Calculated properties

According to r²SCAN+rVV10, In2Al4N3Sb3 [P3m1] has a lattice constant a of 3.214 Å, a lattice constant c of 24.93 Å, a density of 5.545 g/cm³, a mean distance to the nearest neighbour of 2.278 Å, a shortest distance from Sb to its first shell of neighbours of 2.814 Å and a longest distance from Sb to its first shell of neighbours of 3.214 Å. At the LDA level, Ca2TaSnO6 [P4/mmm] (under 2.5 GPa pressure) shows a lattice constant a of 5.613 Å, a lattice constant c of 3.957 Å, a density of 6.337 g/cm³, a mean distance to the nearest neighbour of 2.143 Å, a shortest distance from Ta to its first shell of neighbours of 1.977 Å and a longest distance from Ta to its first shell of neighbours of 1.979 Å. According to PBE, SnSiO4 [C2] has a lattice constant a of 5.320 Å, a lattice constant b of 9.429 Å, a lattice constant c of 9.002 Å, a density of 3.101 g/cm³, a mean distance to the nearest neighbour of 1.708 Å and a β of the conventional cell of 90.90 °. At the PBE+U level, GdEuP6 [C2/m] shows a lattice constant a of 11.25 Å, a lattice constant b of 7.465 Å, a lattice constant c of 8.223 Å and a β of the conventional cell of 107.4 °. According to PBE, zinc-blende AlAs [F-43m] has a lattice constant a of 5.732 Å, a density of 3.593 g/cm³, a mean distance to the nearest neighbour of 2.482 Å, a shortest distance from Al to its first shell of neighbours of 2.482 Å and a longest distance from Al to its first shell of neighbours of 2.482 Å. As measured, AlAs (F-43m) has a = 5.66 Å (zincblende, 291 K) and a density of 3.79 g/cm³ (298 K). According to PBE, Cs4I3Br [Im-3m] has a lattice constant a of 9.222 Å, a density of 4.202 g/cm³, a mean distance to the nearest neighbour of 3.993 Å, a shortest distance from Br to its first shell of neighbours of 3.993 Å and a longest distance from Br to its first shell of neighbours of 3.993 Å. At the r2SCAN level, NiAl [C2/m] (under biaxial strain of -2% in the (010) plane) shows a lattice constant a of 10.88 Å, a lattice constant b of 2.758 Å, a lattice constant c of 4.944 Å, a density of 5.957 g/cm³, a mean distance to the nearest neighbour of 2.408 Å and a shortest distance from Ni to its first shell of neighbours of 2.389 Å. Experimentally, unstrained NiAl (Pm-3m) has a density of 5.86 g/cm³. At the PBEsol level, VMoN2 [P-6m2] shows a lattice constant a of 2.780 Å, a lattice constant c of 10.91 Å, a density of 7.954 g/cm³, a mean distance to the nearest neighbour of 2.088 Å, a shortest distance from N to its first shell of neighbours of 2.049 Å and a longest distance from N to its first shell of neighbours of 2.163 Å. At the PBEsol level, ordered Hf0.5Zr0.5C [P4/mmm] shows a lattice constant a of 3.280 Å, a lattice constant c of 4.638 Å, a density of 9.776 g/cm³, a mean distance to the nearest neighbour of 2.319 Å, a shortest distance from Zr to its first shell of neighbours of 2.319 Å and a longest distance from Zr to its first shell of neighbours of 2.319 Å. At the r2SCAN level, Ce2GaSb4As [I4mm] (under biaxial strain of -1.2% in the (001) plane) shows a lattice constant a of 4.377 Å, a lattice constant c of 20.50 Å, a density of 7.712 g/cm³, a mean distance to the nearest neighbour of 3.098 Å, a shortest distance from As to its first shell of neighbours of 3.096 Å and a longest distance from As to its first shell of neighbours of 3.503 Å. At the PBE level, ordered Zr0.5Ti0.5TaIr2Si2 [Pm] (under biaxial strain of -1% in the (001) plane) shows a lattice constant a of 6.358 Å, a lattice constant b of 3.830 Å, a lattice constant c of 7.394 Å, a density of 12.75 g/cm³, a mean distance to the nearest neighbour of 2.507 Å and a shortest distance from Ti to its first shell of neighbours of 2.671 Å. At the r2SCAN level, Ti3W3Ir2 [Pmm2] (+1.2% biaxial strain in the (001) plane) shows a lattice constant a of 4.995 Å, a lattice constant b of 5.101 Å, a lattice constant c of 4.941 Å, a density of 14.24 g/cm³, a mean distance to the nearest neighbour of 2.558 Å and a shortest distance from Ti to its first shell of neighbours of 2.453 Å. According to r2SCAN, Ti4TaW3C4 [Cm] (under biaxial strain of +1% in the (001) plane) has a lattice constant a of 10.68 Å, a lattice constant b of 5.958 Å, a lattice constant c of 5.931 Å, a density of 10.40 g/cm³, a mean distance to the nearest neighbour of 2.106 Å and a shortest distance from C to its first shell of neighbours of 2.079 Å. At the PBEsol level, AgAsO2 [P4mm] (at 1.5 GPa) shows a lattice constant a of 3.605 Å, a density of 7.116 g/cm³, a mean distance to the nearest neighbour of 2.067 Å and a mean distance from the As site to its 4 nearest neighbours of 1.968 Å. According to PBE+U, TlMnHfF7 [Cmcm] has a lattice constant a of 6.739 Å, a lattice constant b of 11.14 Å and a lattice constant c of 8.355 Å. According to PBEsol, GeSc2Se2Te2 [C2] (Imm2 ordering) has a lattice constant a of 7.986 Å, a lattice constant b of 11.14 Å, a lattice constant c of 5.602 Å, a density of 5.384 g/cm³ and a mean distance to the nearest neighbour of 2.693 Å. At the rev-vdW-DF2 level, ordered W0.5Mo0.5O3 [P21/m] (uniaxial [010] strain of -2.4%) shows a lattice constant a of 3.865 Å, a lattice constant b of 3.649 Å, a lattice constant c of 14.49 Å, a density of 6.109 g/cm³, a mean distance to the nearest neighbour of 1.780 Å and a shortest distance from W to its first shell of neighbours of 1.708 Å. According to PBE, SiGe [Amm2] (-1.2% biaxial strain in the (100) plane) has a lattice constant a of 3.995 Å, a lattice constant b of 7.839 Å, a lattice constant c of 11.08 Å, a density of 3.855 g/cm³, a mean distance to the nearest neighbour of 2.387 Å and a shortest distance from Si to its first shell of neighbours of 2.355 Å. According to PBE, YInN2 [P4/mmm] (-1% uniaxial strain along [110]) has a lattice constant a of 3.392 Å, a lattice constant c of 4.827 Å, a density of 6.930 g/cm³, a mean distance to the nearest neighbour of 2.383 Å, a shortest distance from Y to its first shell of neighbours of 2.383 Å and a longest distance from Y to its first shell of neighbours of 2.414 Å. At the r2SCAN level, Cs2SnBr3I3 [R3m] (under biaxial strain of -1% in the (11-20) plane) shows a lattice constant a of 8.121 Å, a lattice constant c of 19.46 Å, a density of 4.466 g/cm³, a mean distance to the nearest neighbour of 3.014 Å, a shortest distance from Br to its first shell of neighbours of 2.638 Å and a longest distance from Br to its first shell of neighbours of 2.641 Å. According to r2SCAN, a sheet of PbO (-1.2% uniaxial strain in its plane, at right angles to a shortest lattice vector) has a lattice constant a of 4.737 Å, a lattice constant b of 5.586 Å, a mean distance to the nearest neighbour of 2.223 Å, a height between the outermost atoms of 2.721 Å, a shortest distance from Pb to its first shell of neighbours of 2.223 Å and a longest distance from Pb to its first shell of neighbours of 2.478 Å. At the PBE level, Sc4In3N7 [R-3m] (under biaxial strain of -2% in the (0001) plane) shows a lattice constant a of 3.194 Å, a lattice constant c of 55.85 Å, a density of 6.283 g/cm³, a mean distance to the nearest neighbour of 2.258 Å, a shortest distance from In to its first shell of neighbours of 2.308 Å and a longest distance from In to its first shell of neighbours of 2.313 Å. At the rev-vdW-DF2 level, ordered Ga0.5Al0.5BN2 [P3m1] shows a lattice constant a of 2.830 Å, a lattice constant c of 9.731 Å, a density of 4.289 g/cm³ and a mean distance to the nearest neighbour of 1.702 Å. At the PBEsol level, CaCdZnSb2 [P3m1] (under biaxial strain of -1% in the (0001) plane) shows a lattice constant a of 4.477 Å, a lattice constant c of 7.495 Å, a density of 5.889 g/cm³, a mean distance to the nearest neighbour of 2.833 Å, a shortest distance from Ca to its first shell of neighbours of 3.153 Å and a longest distance from Ca to its first shell of neighbours of 3.187 Å. At the PBE level, Mn4Ga6Al7Ge4 [F-43m] shows a lattice constant a of 11.02 Å. According to PBE, C15 CaRh2 (under 2.5 GPa pressure) has a lattice constant a of 7.515 Å, a density of 7.697 g/cm³, a mean distance to the nearest neighbour of 2.810 Å, a shortest distance from Rh to its first shell of neighbours of 2.657 Å, a longest distance from Rh to its first shell of neighbours of 2.657 Å and a change in volume of -1.906 %. When CaRh2 (Fd-3m) at ambient pressure is measured, a = 7.525 Å (experimental value quoted from Wood and Compton). According to PBE, AuIn [P3m1] (-3% biaxial strain in the (0001) plane) has a lattice constant a of 3.494 Å, a lattice constant c of 25.51 Å, a density of 11.51 g/cm³, a mean distance to the nearest neighbour of 2.892 Å, a shortest distance from Au to its first shell of neighbours of 2.810 Å and a longest distance from Au to its first shell of neighbours of 2.888 Å. At the PBEsol level, W3MoSi8 [C2/m] shows a lattice constant a of 12.39 Å, a lattice constant b of 3.200 Å, a lattice constant c of 8.449 Å, a density of 9.034 g/cm³, a mean distance to the nearest neighbour of 2.591 Å and a β of the conventional cell of 106.8 °. At the PBEsol level, ordered Si0.5Ge2.5N4 [Pm] (uniaxial [001] strain of +0.75%) shows a lattice constant a of 7.967 Å, a lattice constant b of 3.052 Å, a lattice constant c of 8.048 Å, a density of 4.941 g/cm³, a mean distance to the nearest neighbour of 1.809 Å and a shortest distance from Ge to its first shell of neighbours of 1.824 Å. According to PBE, ordered Ta0.75Nb0.25C [Pmm2] has a lattice constant a of 3.054 Å, a lattice constant b of 5.755 Å, a lattice constant c of 5.293 Å, a density of 12.20 g/cm³, a mean distance to the nearest neighbour of 2.273 Å and a shortest distance from Nb to its first shell of neighbours of 2.281 Å. According to PBE, ordered Ba0.5Sr0.5RuO3 [Imm2] has a lattice constant a of 5.663 Å, a lattice constant b of 7.997 Å, a lattice constant c of 5.704 Å, a density of 6.726 g/cm³, a mean distance to the nearest neighbour of 2.132 Å and a shortest distance from O to its first shell of neighbours of 2.010 Å. At the PBEsol level, Ga2Al2GeO8 [C2/m] (uniaxial [001] strain of +2%) shows a lattice constant a of 11.90 Å, a lattice constant b of 2.940 Å, a lattice constant c of 9.473 Å, a density of 4.865 g/cm³, a mean distance to the nearest neighbour of 1.850 Å and a shortest distance from Ga to its first shell of neighbours of 1.821 Å.